Computed values

r²SCAN+rVV10 gives Na₂Sr₃NdCuZn₄Si₅ (space group P6₃mc) an enthalpy of formation of -0.44 eV per atom.
r²SCAN+rVV10 gives Li2AgAs (space group Cmcm) an enthalpy of formation of -0.51 eV per atom.
DFT-r2SCAN gives Co3Pd (space group P4/nmm) an enthalpy of formation of 0.03 eV per atom.
DFT-PBEsol predicts that Sc14Sn4B18N3 (space group P-3m1) has an enthalpy of formation of -0.99 eV per atom.
DFT-r2SCAN gives BaLaAlTiO6 (space group P4mm) an enthalpy of formation of -3.49 eV per atom.
DFT-HSE06 predicts that wurtzite MgTe (space group P63mc) has an enthalpy of formation of -1.04 eV per atom. As measured, it has a formation enthalpy of -1.08 eV/atom (powder, tabulated experimental enthalpy).
DFT-r2SCAN gives Sr₃Ca₄Zn₈Os(CO₃)₁₆ (space group R3̄) an enthalpy of formation of -1.88 eV per atom.
DFT-r2SCAN predicts that the U-Al compound UAl₃ (space group P6₃/mmc) has an enthalpy of formation of -0.26 eV per atom. When UAl3 (Pm-3m) is measured, the formation enthalpy is -105 kJ/mol (give or take 0.024, at 293 K, by solution calorimetry).